First-principles data

According to HSE06@PBE, the (001) surface of rock-salt NaBr [Fm-3m] (11.8 Å film) has an EA of 1.8 eV. In the lab, NaBr (Fm-3m) shows an electron affinity of 0.4 eV (experimental parameter quoted from the review by Poole et al.).

At the PBEsol level, the (11-20) surface of Si2GeSn [P3m1] (4.1 Å film, hydrogen-capped) shows an EA of 3.0 eV.

According to PBE, the (11-20) surface of SnSiGe2 [R3m] (6.3 Å film, hydrogen-capped) has an EA of 3.5 eV.

According to r2SCAN+D3(BJ), a free-standing 2D crystal of rhombohedral AsSbSe2Te [R3m] (1L) (remark: doubtful) has an EA of 4.7 eV.

According to HSE06@PBE, trigonal AlGaInAs3 (11-20) [P3m1] (slab thickness = 6.2 Å) has an EA of 4.5 eV.

According to PBE0@PBE, a sheet of CaH2O2 [P-3m1] (3 layers) has an EA of 0.5 eV.

According to HSEsol, the (0001) surface of ilmenite-type MgGeO3 [R-3] (13.8 Å film) has an EA of 1.6 eV.

According to PBE, the (11-20) surface of Sn2CGe [R3m] (7.8 Å film) has an EA of 4.1 eV.

According to PBE, tetragonal SnF2 (001) [P4_12_12] (slab thickness = 8.5 Å) has an EA of 2.0 eV.

According to HSE06, the (001) surface of rock-salt RbCl [Fm-3m] (16.4 Å film) has an EA of 0.9 eV. As measured, RbCl (Fm-3m) has an electron affinity of 0.5 eV (film, photoelectric yield with synchrotron radiation).

According to r2SCAN+D3(BJ), the (11-20) surface of InGaAs2 [P3m1] (4.2 Å film) has an EA of 3.6 eV.

At the PBEsol+D3(BJ) level, trigonal Zn2STe (11-20) [P3m1] (slab thickness = 6.1 Å) shows an EA of 3.5 eV.

At the HSE06@PBE level, orthorhombic NaGe2N3 (110) [Cmc2_1] (slab thickness = 15.1 Å) shows an EA of 2.3 eV.

At the LDA level, a free-standing 2D crystal of SnTiZrSe6 (remark: doubtful) shows an EA of 5.5 eV.

At the PBEsol level, orthorhombic CuAgS (100) [Cmcm] (slab thickness = 5.8 Å) shows an EA of 3.8 eV.

According to HSE06, tetragonal TiHfO4 (100) [I-4m2] (slab thickness = 9.7 Å) has an EA of 3.6 eV.